Computed values

* K3F2Br (space group Immm), (100) surface, 4.3 Å film: r2SCAN ionization potential (IP) 5.53 eV
* (10-11) trigonal SrMn2F6 surface (space group P-31m, No. 162), thickness t = 10.5 Å: r²SCAN+rVV10 ionization potential (IP) 5.07 eV
* K2NiF4 (space group I4/mmm), (001) surface, 6.5 Å film: sX-LDA (remark: not the ground state) ionization potential (IP) 7.81 eV
* (100) tetragonal Mg3MnO4 surface (space group I4/mmm, No. 139), thickness t = 4.3 Å: r2SCAN (remark: not the ground state) ionization potential (IP) 2.86 eV
* EuCd2Sb2 (space group P-3m1), (0001) surface, 7.4 Å film: HSE06 ionization potential (IP) 4.23 eV
* (010) orthorhombic BaSrMgAs2 surface (space group Cmc2_1, No. 36), thickness t = 17.3 Å: r2SCAN ionization potential (IP) 2.78 eV
* (100) monoclinic NaAgF2 surface (space group C2/m, No. 12), thickness t = 13.6 Å: HSEsol ionization potential (IP) 6.91 eV
* (110) tetragonal NaCuC2 surface (space group P4/mmm, No. 123), thickness t = 7.9 Å: HISS ionization potential (IP) 6.31 eV
* NaAlP2Se6, neutral Al-on-Na antisite in a sheet, 40-atom cell: HSE06 ionization potential (IP) 4.34 eV
* KCuTe (space group P63/mmc), (11-20) surface, 11.0 Å film: mBEEF ionization potential (IP) 4.15 eV
* (100) tetragonal In2GaP2Sb surface (space group I-4m2, No. 119), thickness t = 10.5 Å: r²SCAN+rVV10 ionization potential (IP) 4.73 eV
* (001) monoclinic Tl2ReCl2Br4 surface (space group C2/m, No. 12), thickness t = 11.8 Å: SCAN+rVV10 (remark: not the ground state) ionization potential (IP) 6.15 eV
* rhombohedral HfZrSnSe6 (space group R3, No. 146), sheet, 1L: r²SCAN+D3(BJ) ionization potential (IP) 6.16 eV
* (110) rock salt SrS surface (space group Fm-3m, No. 225), thickness t = 4.2 Å: HSE06 ionization potential (IP) 5.25 eV
* (001) triclinic CuCo2As2O8 surface (space group P-1, No. 2), thickness t = 12.4 Å: HSE06 ionization potential (IP) 8.02 eV
* (100) tetragonal Ta2MoSi2 surface (space group P4/mbm, No. 127), thickness t = 6.5 Å: r2SCAN ionization potential (IP) 4.55 eV
* (001) orthorhombic KLiO surface (space group Cmce, No. 64), thickness t = 9.6 Å: HSEsol ionization potential (IP) 4.89 eV
* SnSeTe (space group C2/m), (100) surface, 5.8 Å film: PBEsol ionization potential (IP) 5.56 eV
* Ga3Al2NP4, (010) film, around 8 Å in thickness, indices relative to the ordered structure's axes, outermost P exchanged for As: r2SCAN ionization potential (IP) 5.64 eV
* (010) orthorhombic Sr2SiO4 surface (space group Fddd, No. 70), thickness t = 5.1 Å: r²SCAN+D3(BJ)-ATM ionization potential (IP) 5.26 eV
* (0001) rhombohedral Mg3V2O8 surface (space group R-3m, No. 166), thickness t = 13.7 Å: MS2 ionization potential (IP) 6.94 eV
* (10-10) hexagonal BeZn2STe2 surface (space group P6_3mc, No. 186), thickness t = 6.9 Å: r2SCAN ionization potential (IP) 5.30 eV
* (110) monoclinic Sr2P2O7 surface (space group C2/m, No. 12), thickness t = 5.7 Å: r2SCAN ionization potential (IP) 5.53 eV
* (11-20) rhombohedral CdAlSbS surface (space group R3m, No. 160), thickness t = 6.4 Å: HSE06 ionization potential (IP) 5.69 eV
* monoclinic ordered GeS0.5Se0.5 (space group P2_1/c, No. 14), sheet, 1L: HSE06 ionization potential (IP) 5.00 eV [lab value: GeS0.5Se0.5 (alloy, Pnma): ionisation energy = 5.6 eV (XPS)]
* PbI2, Ag_Pb in a sheet, 1 out of 12: HISS ionization potential (IP) 7.04 eV
* (100) tetragonal CaCu2GeS4 surface (space group I-42m, No. 121), thickness t = 5.8 Å: PBEsol ionization potential (IP) 4.97 eV
* Ge2Si (space group P-3m1), (10-10) surface, 10.3 Å film, hydrogen-capped: r2SCAN ionization potential (IP) 4.73 eV
* (100) orthorhombic CdTe surface (space group Pbca, No. 61), thickness t = 7.8 Å: HSE06 ionization potential (IP) 5.90 eV [lab value: CdTe (F-43m): ionisation energy = 5.8 eV]
* monoclinic InGa2TeSe2 (space group Cm, No. 8), sheet, 2-layer-thick film: PBEsol+D3(BJ) (remark: doubtful) ionization potential (IP) 5.09 eV
* (110) monoclinic K2SnBr4 surface (space group C2/m, No. 12), thickness t = 8.1 Å: HSE06 ionization potential (IP) 6.39 eV
* Ba2ThS6 (space group P42/nmc), (100) surface, 5.5 Å film: r2SCAN ionization potential (IP) 4.70 eV